Pt4AgAuIn2 (P4/mmm) was studied in PET-OMat-S (machine-learned potential), where its average volume per atom equals 17.2 Å^3/atom.

hexagonal diamond Si (P63/mmc) was studied in PBE, where its average volume per atom equals 20.4 Å^3/atom. As measured, Si (Fd-3m) has a volume of 20.02 Å³/atom (298 K, diffraction).

Within PBEsol, CsN2 (I4/mmm) is found to have an average volume per atom of 24.8 Å^3/atom.

Within PET-OMAD-S (machine-learned potential), Pb2SSe (R-3m, no. 166) ((10-10)-plane biaxial strain: -1.2%) is found to have an average volume per atom of 26.8 Å^3/atom.

BiAlO3 (R3m) (+2.4% biaxial strain in the (0001) plane) was studied in MACE-MPA-0 (machine-learned potential), where its average volume per atom equals 12.3 Å^3/atom.

Cd5S3SeTe (Imm2) (at 4 GPa) was studied in Stillinger-Weber (force field), where its average volume per atom equals 25.4 Å^3/atom.

Within PBEsol, TiSi3C4 (R3m) is found to have an average volume per atom of 11.0 Å^3/atom.

Pt3NiGeSi3 (Pm, no. 6) ((001)-plane biaxial strain: +1.6%) was studied in MACE-MPA-0 (machine-learned potential), where its average volume per atom equals 15.2 Å^3/atom.

WMoO6 (P4/nmm, no. 129) ((110)-plane biaxial strain: +0.5%) was studied in PBEsol, where its average volume per atom equals 14.1 Å^3/atom.

Na2Li2Ta3NbO12 (R3, no. 146) was studied in PBEsol, where its average volume per atom equals 11.3 Å^3/atom.

CeZnSbO (P4/nmm, no. 129) was studied in MACE-MPA-0 (machine-learned potential), where its average volume per atom equals 20.8 Å^3/atom.

Ru2Rh (C2/c) was studied in LDA, where its average volume per atom equals 13.1 Å^3/atom.

Within PBEsol, Ta2Nb2AsP3 (C2, no. 5) (-3% [010] uniaxial strain) is found to have an average volume per atom of 15.7 Å^3/atom.

Within r2SCAN, BaSr2MgGe2O8 (P-3m1, no. 164) is found to have an average volume per atom of 13.9 Å^3/atom.

Within MACE-MPA-0 (machine-learned potential), Ta2S5 (Pmmn, no. 59) (remark: doubtful: it relaxed to a cell whose proportions differ from the given one's by over 8%) is found to have an average volume per atom of 30.4 Å^3/atom.

ZnSiN2 (R3m) (-2.4% biaxial strain in the (0001) plane) was studied in LDA, where its average volume per atom equals 9.9 Å^3/atom.

PbCl2-type BaI2 was studied in r2SCAN, where its average volume per atom equals 43.2 Å^3/atom. Measurements on it find a volume of 42.18 Å³/atom (diffraction).

Within PBEsol, InGaAl2O6 (R3, no. 146) ((10-10)-plane biaxial strain: -1.2%) is found to have an average volume per atom of 9.7 Å^3/atom.

Co2NiSi6 (I4/mmm, no. 139) ((001)-plane biaxial strain: -1%) was studied in PET-OMat-S (machine-learned potential), where its average volume per atom equals 12.8 Å^3/atom.

Sc5AlN6 (C2/m) was studied in PET-OMAD-S (machine-learned potential), where its average volume per atom equals 10.7 Å^3/atom.

In7P4As3 (Cm, no. 8) ((001)-plane biaxial strain: +2.4%) was studied in GFN1-xTB (tight binding), where its average volume per atom equals 27.9 Å^3/atom.

Sn2GeSiO8 (Cmmm, no. 65) (-3% [010] uniaxial strain) was studied in MACE-MPA-0+D3(BJ) (machine-learned potential), where its average volume per atom equals 10.2 Å^3/atom.

Within PET-OMAD-S (machine-learned potential), WGeSi (I4mm, no. 107) is found to have an average volume per atom of 14.1 Å^3/atom.

Within PBE+U, CuMnTaO4 (P4_322, no. 95) is found to have an average volume per atom of 13.4 Å^3/atom.